Calculated properties

formula; space group; system; measured; method; computed Eg [eV]
Ta2LuYO8; P2; -; -; HSE06 hybrid DFT; 5.65
YGaO3; P3m1; -; -; WC; 1.37
GaIn3Te2Se2; C2; -2.4% axial strain along [001] at fixed cross-section; -; HSE06 hybrid DFT; 0.57
anatase-type ZrO2; -; uniaxial [001] strain of -2.25%; unstrained ZrO2 (phase not stated): band gap 5.8 eV (indirect); GW (G0W0@PBEsol); 5.63
SnGeSSe; Pm; under +0.75% shear between [010] and [100]; -; GW (G0W0@PBEsol); 0.84
MoZrCN; R3m; -; -; GGA-PBE; 0.00
Na2TiO3; C2/c; -; -; r2SCAN0; 6.11
wurtzite BeO; P63mc; -1.5% uniaxial strain along [0001]; unstrained BeO (P63mc): band gap 10.6 eV; TPSS; 7.79
HfZrSr2O6; P4/mbm; -; -; PBE0@PBE; 6.46
rock-salt BaSe; Fm-3m; under 1.5 GPa pressure; BaSe (Fm-3m) at ambient pressure: band gap 3.6 eV; r2SCAN meta-GGA; 2.27
W4Se7S; Cm; -; -; HSE06@PBE; 1.25
K2SeBr6; Fm-3m; -; -; HSE06@PBE; 2.29
CSi2O6; C222; -; -; HSEsol; 7.71
TiO2; P42/nmc; -; TiO2 (anatase, I41/amd): band gap 3.21 eV (indirect); GLLB-SC; 4.52
In6Te7; P21/m; under 4 GPa pressure; -; PBEsol0; 0.00
In2SeS; Pmn21; -; -; HSE06@PBE; 1.86
GaInAs2; Aem2; uniaxial [001] strain of -0.5%; unstrained Ga0.5In0.5As (alloy, F-43m): band gap 0.81 eV; optB86b-vdW; 0.00
TaScO4; Cmmm; -; -; HSE03; 3.90
Al2AsSb; P-4m2; +2% uniaxial strain along [110]; -; PBE+D3(BJ); 0.64
ZrHf2SiSe8; Amm2; -; -; optB88-vdW; 0.00
NbVTe4; -; 2D sheet; -; GGA-PBE; 0.00
Ca4P2O; I4/mmm; +3.38% shear strain between [001] and [110]; -; GLLB-SC; 2.82
RuTi; Pm-3m; lattice fixed to that of HfRu; unstrained RuTi (B2, Pm-3m): band gap 0 eV (a metal, no gap); r2SCAN meta-GGA; 0.00
rhombohedral SbI3; R-3; biaxial ε∥ = +1%, (0001) plane; unstrained SbI3 (R-3): band gap 2.3 eV; rev-vdW-DF2; 1.94
AlScN2; P3m1; uniaxial [11-20] strain of -3.6%; -; HSEsol; 4.36
HfGe2Si3N8; C2; -; -; HSE06@PBE; 3.33
AuNaSe; P4/nmm; lattice fixed to that of NaAgSe; -; mBJ; 0.31
tetragonal TiBaO3; -; biaxial ε∥ = -1.5%, (100) plane; unstrained TiBaO3 (P4mm): band gap 3.1 eV (bulk); GGA-PBE; 1.75
In3Ga2AlN6; P3m1; -; -; HSE06 hybrid DFT; 1.55
2H-PbI2; P-3m1; -; band gap 2.32 eV (hexagonal, 298 K); GW (G0W0@PBE); 3.03
AgK2As; P63/mmc; -; -; LAK; 0.00
HfTiSi4; Amm2; -; -; r2SCAN+rVV10; 0.00